- CaZrN2 [R-3m], start: r²SCAN: G0W0@r2SCAN least direct gap by G0W0 from r2SCAN 2.18 eV, excess of the least direct gap over the band gap by G0W0 from r2SCAN 0.69 eV
- monoclinic KBiO2 [#15], start: r²SCAN: G0W0@r2SCAN least direct gap by G0W0 from r2SCAN 3.64 eV, excess of the least direct gap over the band gap by G0W0 from r2SCAN 0.00 eV
- Ga2GeTe [I-42d], start: r²SCAN: G0W0@r2SCAN least direct gap by G0W0 from r2SCAN 0.98 eV, excess of the least direct gap over the band gap by G0W0 from r2SCAN 0.00 eV
- wurtz-kesterite Li2ZnSnS4, start: r²SCAN: G0W0@r2SCAN least direct gap by G0W0 from r2SCAN 3.99 eV, excess of the least direct gap over the band gap by G0W0 from r2SCAN 0.00 eV [experiment: band gap 2.87 eV (powder, diffuse reflectance)]
- orthorhombic K2O2 (potassium peroxide) [#64], start: r²SCAN: G0W0@r2SCAN least direct gap by G0W0 from r2SCAN 5.56 eV, excess of the least direct gap over the band gap by G0W0 from r2SCAN 0.16 eV
- cubic Ca3NF3 [#221], start: r²SCAN: G0W0@r2SCAN least direct gap by G0W0 from r2SCAN 4.34 eV, excess of the least direct gap over the band gap by G0W0 from r2SCAN 0.00 eV
- orthorhombic SrGeSe2 [#26], start: r²SCAN: G0W0@r2SCAN least direct gap by G0W0 from r2SCAN 1.35 eV, excess of the least direct gap over the band gap by G0W0 from r2SCAN 0.03 eV
- tetragonal TlBC4N4 (thallium tetracyanoborate) [#88], start: r²SCAN: G0W0@r2SCAN least direct gap by G0W0 from r2SCAN 8.05 eV, excess of the least direct gap over the band gap by G0W0 from r2SCAN 0.01 eV
- corundum-type Mg4Ta2O9, start: r²SCAN: G0W0@r2SCAN least direct gap by G0W0 from r2SCAN 6.94 eV, excess of the least direct gap over the band gap by G0W0 from r2SCAN 0.00 eV
- spinel Y2CdSe4, start: r²SCAN: G0W0@r2SCAN least direct gap by G0W0 from r2SCAN 2.02 eV, excess of the least direct gap over the band gap by G0W0 from r2SCAN 0.00 eV
- Sr2Zr7O16 [R-3], start: r²SCAN: G0W0@r2SCAN least direct gap by G0W0 from r2SCAN 6.27 eV, excess of the least direct gap over the band gap by G0W0 from r2SCAN 0.14 eV
- pyrochlore Sc2Si2O7 [Fd-3m], start: r²SCAN: G0W0@r2SCAN least direct gap by G0W0 from r2SCAN 6.83 eV, excess of the least direct gap over the band gap by G0W0 from r2SCAN 0.08 eV
- orthorhombic Ba3SiO [#62], start: r²SCAN: G0W0@r2SCAN least direct gap by G0W0 from r2SCAN 0.79 eV, excess of the least direct gap over the band gap by G0W0 from r2SCAN 0.00 eV
- wurtzite indium phosphide [#186], start: r²SCAN: G0W0@r2SCAN least direct gap by G0W0 from r2SCAN 1.71 eV, excess of the least direct gap over the band gap by G0W0 from r2SCAN 0.00 eV [experiment: InP (P63mc): band gap 1.42 eV (nanostructure, 300 K, photoluminescence)]
- hexagonal RbSnIO6 [#182], start: r²SCAN: G0W0@r2SCAN least direct gap by G0W0 from r2SCAN 5.40 eV, excess of the least direct gap over the band gap by G0W0 from r2SCAN 0.16 eV
- ScHI2 [P63/mmc], start: r²SCAN: G0W0@r2SCAN least direct gap by G0W0 from r2SCAN 3.59 eV, excess of the least direct gap over the band gap by G0W0 from r2SCAN 0.29 eV
- tetragonal Ba3Sc2O6 [#139], start: r²SCAN: G0W0@r2SCAN least direct gap by G0W0 from r2SCAN 3.80 eV, excess of the least direct gap over the band gap by G0W0 from r2SCAN 0.00 eV
- orthorhombic MgSeO4 (magnesium selenate) [#63], start: r²SCAN: G0W0@r2SCAN least direct gap by G0W0 from r2SCAN 7.16 eV, excess of the least direct gap over the band gap by G0W0 from r2SCAN 0.10 eV
- orthorhombic PbS (lead sulfide) [#63], start: r²SCAN: G0W0@r2SCAN least direct gap by G0W0 from r2SCAN 1.69 eV, excess of the least direct gap over the band gap by G0W0 from r2SCAN 0.00 eV [experiment: PbS (rocksalt, Fm-3m): smallest direct gap 0.41 eV (300 K, direct)]
- tetragonal Mg2CdZn2Te5 [#119], start: r²SCAN: G0W0@r2SCAN least direct gap by G0W0 from r2SCAN 2.70 eV, excess of the least direct gap over the band gap by G0W0 from r2SCAN 0.00 eV
- rhombohedral BSe (boron monoselenide) [#166], start: r²SCAN: G0W0@r2SCAN least direct gap by G0W0 from r2SCAN 4.39 eV, excess of the least direct gap over the band gap by G0W0 from r2SCAN 1.22 eV
- trigonal SrBi2O6 [#162], start: r²SCAN: G0W0@r2SCAN least direct gap by G0W0 from r2SCAN 3.33 eV, excess of the least direct gap over the band gap by G0W0 from r2SCAN 0.22 eV
- orthorhombic Mg2SnO4 (magnesium orthostannate) [#55], start: r²SCAN: G0W0@r2SCAN least direct gap by G0W0 from r2SCAN 5.86 eV, excess of the least direct gap over the band gap by G0W0 from r2SCAN 0.09 eV
- monoclinic Al2Si2O7 [#15], start: r²SCAN: G0W0@r2SCAN least direct gap by G0W0 from r2SCAN 8.87 eV, excess of the least direct gap over the band gap by G0W0 from r2SCAN 0.00 eV